Simulation summary

PBE+U predicts that Al2Fe2O9Sb2 (Pbam, No. 55) has a net moment of 0.00 μB per atom.

GGA-PBE predicts that GeO4Si (C2, No. 5) (-4.5% uniaxial strain parallel to [001]) has a volume of 15.4 Å³ per atom.

HSE06@PBE predicts that AlGa3Mg2O8 (R-3m, No. 166) has a calculated smallest direct gap of 5.240 eV.

r²SCAN gives LaZn2 (Imma) a volume of 22.1 Å³ per atom. In experiments on it, the volume is 23.00 Å³/atom (diffraction).

PBE0 gives SeTe3Zn4 (P-43m, No. 215) a calculated smallest direct gap of 2.717 eV.

PBE+D3(BJ) predicts that S4WZr (P-6m2, No. 187) ((0001)-plane biaxial strain: +1%) has a strain normal to the (0001) plane of -0.297 %.

PET-OMat-S (machine-learned potential) predicts that CrB-type GaNd ((010)-plane biaxial strain: -1%) has an energy relative to the unstrained cell of 1.400 meV/atom and a mean in-plane stress, positive in tension of -0.838 GPa.

r²SCAN gives AlInN2 (Cm, No. 8) ((100)-plane biaxial strain: +2.4%) a lattice constant a of 12.04 Å, a lattice constant b of 3.385 Å, a lattice constant c of 5.922 Å, a density of 5.329 g/cm³, a mean distance to the nearest neighbour of 1.976 Å and a shortest distance from In to its first shell of neighbours of 2.123 Å.

LDA gives Hg2AsCl (R3m) a volume of 27.9 Å³ per atom.

LDA gives Hf3O8Sn (P-4m2, No. 115) a volume of 10.8 Å³ per atom.

PBE+D3(BJ) predicts that rhombohedral tungsten(IV) sulfide (biaxially strained by -4.5% in the (0001) plane, cell otherwise fixed) has an energy relative to the unstrained cell of 75.91 meV/atom and a mean in-plane stress, positive in tension of -16.96 GPa.

GGA-PBEsol predicts that antifluorite dimagnesium plumbide (+2% uniaxial strain parallel to [110]) has a lowest optical phonon at the zone centre (negative if imaginary) of 164.6 cm⁻¹.

SevenNet-0 (machine-learned potential) predicts that AlN2Sc (Imma, No. 74) has an energy relative to the P4/mmm order of -42.90 meV/atom.

WC predicts that VFe2Al (Fm-3m) has a lowest optical phonon at the zone centre (negative if imaginary) of 253.5 cm⁻¹.

TPSS predicts that NaCl-type sodium iodide (biaxially strained by +1% in the (111) plane, cell otherwise fixed) has a hole mass (harmonic mean over directions) of 0.839 m_e, an energy relative to the unstrained cell of 0.350 meV/atom and a mean in-plane stress, positive in tension of 0.348 GPa.

PET-OMat-S (machine-learned potential) predicts that C2Co3Mg2Ni3 (Pmmm, No. 47) has an energy of formation of -0.13 eV per atom.